| Formula | Space group | Case | Theory | Formation energy from the elements [eV/atom] | experiment |
|---|---|---|---|---|---|
| monoclinic GdNiO2 | C2/m | - | r2SCAN+U | -2.39 | - |
| rhombohedral Gd6WO12 | R-3 | - | r²SCAN | -3.52 | Gd6WO12 (phase not stated): formation enthalpy = -6410.3 kJ/mol (298 K) |
| Li7Ba2NiN4 | Imm2 | - | r²SCAN | -0.49 | - |
| Nb4AlC3 | P63/mmc | no spin | r²SCAN | -0.65 | - |
| AsTe | Fm-3m | - | r2SCAN+rVV10 | 0.12 | - |
| tetragonal AuIn15Ga16Sb32 | I-4m2 | - | r2SCAN+rVV10 | -0.17 | - |
| orthorhombic RbSmGeSe4 | P2_12_12_1 | - | r2SCAN+rVV10 | -1.34 | - |
| monoclinic Na3WN3 | Cc | - | HSE | -0.44 | formation enthalpy = -358.7 kJ/mol, or -0.5311 eV/atom (high-temperature calorimetry) |
| hexagonal LaNiP | P6_3/mmc | - | r²SCAN | -1.26 | - |
| Ca26Hg(O2)27 | I4/mmm | - | r²SCAN | -1.99 | - |
| Sr3Cu11 | Immm | - | r2SCAN+rVV10 | 0.00 | - |
| monoclinic SnGeO4 | P2_1/c | - | r2SCANh | -1.81 | - |
| monoclinic CrV2O5 | C2/c | - | HSE | -2.58 | - |
| hexagonal ThRhIn | P-62m | - | r²SCAN | -0.86 | - |
| Nb4GaGeC2 | P-6m2 | - | r²SCAN | -0.60 | - |
| AlAsO4 | I-4 | - | r²SCAN | -2.16 | AlAsO4 (P3121): formation enthalpy = -1431.1 kJ/mol, or -2.4721 eV/atom (298.15 K) |
| L12 Cu3Ag | Pm-3m | - | revTPSS | 0.09 | - |
| ZrRu4Ga3 | R-3m | - | r²SCAN | -0.49 | - |
| tetragonal FePd4 | I4/m | - | r2SCAN+rVV10 | -0.12 | - |
| orthorhombic Tl23CuMg4Cl32 | Cmmm | - | HSEsol | -1.20 | - |
| Er6Ni12Al18N | Cmmm | no spin | r²SCAN | -0.71 | - |
| tetragonal copper strontium tin selenide | I-4 | - | r²SCAN | -0.71 | - |
| trigonal Ti3NbSn2C2 | P3m1 | - | r2SCAN+rVV10 | -0.76 | - |
| orthorhombic lanthanum dysprosium oxide | Pnma | - | r²SCAN | -3.78 | - |
| orthorhombic Nb2Be3Si | Fmmm | - | LAK | -0.46 | - |
| orthorhombic AgMg2AlSe4 | Pmn2_1 | - | HSE | -1.10 | - |
| trigonal Ba2TiVS6 | P-3m1 | - | r²SCAN | -1.78 | - |
| antiferrodistortive strontium titanium oxide | - | - | r²SCAN | -3.47 | SrTiO3 (Pm-3m): formation enthalpy = -398.9 kcal/mol, or -3.46 eV/atom |
| trigonal Ga4V2O9 | P-3c1 | - | r2SCAN+U | -2.26 | - |
| rhombohedral MgNi7Sn8(BO3)16 | R-3 | - | r2SCAN+U | -2.25 | - |
| rhombohedral GeVO2 | R-3m | - | r²SCAN | -1.82 | - |
| hexagonal Er2Ni12Ge7 | P-6 | - | r²SCAN | -0.48 | - |